DFT results

Calculations on Na2Ba2FeO2S2 in I4/mmm with the learned potential PET-OMATPES, at its own relaxed structure and not DFT's yield a volume after relaxation with a machine learning potential of 20.08 Å3/atom, a formation energy from a machine learning potential at its own optimized geometries of -1.882 eV atom⁻¹ and a MLIP energy above competing phases (MLIP-relaxed structures) of 82 meV/atom.

With the learned potential PET-MAD, at its own relaxed structure and not DFT's, we obtain for intermetallic PdBi in I4$_{1}$/a a volume after relaxation with a machine learning potential of 21.47 Å3/atom, a formation energy from a machine learning potential at its own optimized geometries of -0.209 eV atom⁻¹ and a MLIP energy above competing phases (MLIP-relaxed structures) of 94 meV/atom. As measured, PdBi (P63/mmc) has a volume of 22.04 Å³/atom (diffraction).

With the learned potential PET-MAD, at its own relaxed structure and not DFT's, we obtain for intermetallic Ba$_{2}$Ca$_{3}$PtTl$_{2}$ in Fmmm a volume after relaxation with a machine learning potential of 34.70 Å3/atom, a formation energy from a machine learning potential at its own optimized geometries of -0.538 eV atom⁻¹ and a MLIP energy above competing phases (MLIP-relaxed structures) of 89 meV/atom.

With the learned potential PET-OMATPES, at its own relaxed structure and not DFT's, we obtain for VWCo2 in Fm-3m a volume after relaxation with a machine learning potential of 12.84 Å3/atom, a formation energy from a machine learning potential at its own optimized geometries of 0.033 eV atom⁻¹ and a MLIP energy above competing phases (MLIP-relaxed structures) of 116 meV/atom.

Calculations on ordered CsPt$_{3}$Ge$_{0.5}$Si$_{0.5}$ in Fm$\bar{3}$m with the learned potential PET-MAD, at its own relaxed structure and not DFT's yield a volume after relaxation with a machine learning potential of 22.11 Å3/atom, a formation energy from a machine learning potential at its own optimized geometries of 0.146 eV atom⁻¹ and a MLIP energy above competing phases (MLIP-relaxed structures) of 626 meV/atom.

With the learned potential PET-MAD, at its own relaxed structure and not DFT's, we obtain for HgTaBO$_{5}$ in Imma a volume after relaxation with a machine learning potential of 14.83 Å3/atom, a formation energy from a machine learning potential at its own optimized geometries of -2.129 eV atom⁻¹ and a MLIP energy above competing phases (MLIP-relaxed structures) of 178 meV/atom.

With the learned potential PET-MAD, at its own relaxed structure and not DFT's, we obtain for sodium oxide (Na$_{10}$O$_{9}$) in I$\bar{4}$ a volume after relaxation with a machine learning potential of 13.40 Å3/atom, a formation energy from a machine learning potential at its own optimized geometries of -1.177 eV atom⁻¹ and a MLIP energy above competing phases (MLIP-relaxed structures) of 58 meV/atom.

With the learned potential PET-OMATPES, at its own relaxed structure and not DFT's, we obtain for FeVSiO$_{4}$F in C2/c a volume after relaxation with a machine learning potential of 11.69 Å3/atom, a formation energy from a machine learning potential at its own optimized geometries of -2.511 eV atom⁻¹ and a MLIP energy above competing phases (MLIP-relaxed structures) of 49 meV/atom.